DFT results

## BaZnTiSe4 (P4/nbm), (100) surface, 12.2 Å film
r2SCAN+D3(BJ) results
ionization energy: 6.05 eV

## Hf2N2Se (1 0 0) surface (Immm), slab thickness = 12.4 Å
PBEsol results
ionization energy: 4.07 eV

## Pt3CoLa2Ge4 (C222)
PBEsol+DMFT results
largest lasting moment of a d shell in the paramagnet: 0.779 μB
largest instantaneous moment of a d shell: 1.555 μB

## Ni4Au2Sn7, (001) film, about 8 Å thick (on the ordered crystal's own axes), with Pb for the outermost Sn
r2SCAN results
density of states within about 0.2 eV of the Fermi level: 0.580 states/eV per atom

## AlIn3P2Sb2 (Pm), Sn_In (site 3 of 3), 1 in every 12 substituted
LDA results
remark: doubtful: it includes the strain energy of another functional's geometry
substitution energy: 0.95 eV

## Ge2Si (C2), (100) surface, 8.3 Å film, hydrogen-capped
HSE06 results
electron affinity: 3.15 eV

## InPtRh2 (I4/mmm), Cd_In, 1 in every 8 substituted
HSE06 results
density of states within about 0.4 eV of the Fermi level: 0.780 states/eV per atom

## tetragonal zircon VBiO4 (I41/amd)
HSE06 results
lattice constant a: 7.310 Å
lattice constant c: 6.410 Å
expt.: a = 7.3, c = 6.457 Å (powder)

## NiCo4 (1 1 0) surface (I4/m), slab thickness = 3.9 Å
PBEsol results
work function: 4.38 eV

## AgTi3Te6 (11-20) surface (R-3), slab thickness = 9.8 Å
HSE06 results
calculated band gap: 0.00 eV

## CdRb2F2Cl2 (1 0 0) surface (I4/mmm), slab thickness = 4.6 Å
HISS results
ionization energy: 7.86 eV

## Ru2MgGe2 (P4/mbm), Au_Ru, 1 in every 12 substituted
HSE06 results
remark: doubtful: it includes the strain energy of another functional's geometry
substitution energy: 1.61 eV